DFT results

We ran EAM (force field) on PtAg3 in Pm-3m (uniaxial [001] strain of +2%, laterally clamped) (remark: without LO-TO splitting) and found that its ω_max(Γ) is 185 cm⁻¹.

When Ca2AgZn in P4/mmm is calculated with HSE06, the lowest zone-centre optic mode frequency (negative when imaginary) is 40.48 cm⁻¹.

When unstrained Bi2Te2S (R-3m) is measured, the band gap is 0.22 eV (polycrystal, from the Seebeck coefficient against temperature). We ran HSE06 on tetradymite Bi2Te2S (uniaxially strained by -2% along [11-20]) and found that its theoretical band gap Eg is 0.81 eV.

When Cd5HgS6 in P31m is calculated with SOGGA11-X, the theoretical band gap Eg is 3.67 eV.

When NaIn3P2Te2 in P-4m2 is calculated with PBEsol+D3(BJ), the formation energy from the elements is -0.28 eV per atom.

When Zr3SeS5 in R3 (+1% isotropic strain within the (0001) plane) is calculated with r²SCAN+D3(BJ) (remark: without LO-TO splitting), the ω_max(Γ) is 316 cm⁻¹.

We ran PBEsol on Ga5Al2SbAs6 in R3m (+1% uniaxial strain along [11-20]) (remark: without LO-TO splitting) and found that its ω_max(Γ) is 367 cm⁻¹.

When Ag5H4F in C2/m (constrained to the Na5H4F lattice) is calculated with PBEsol, the theoretical band gap Eg is 0.00 eV.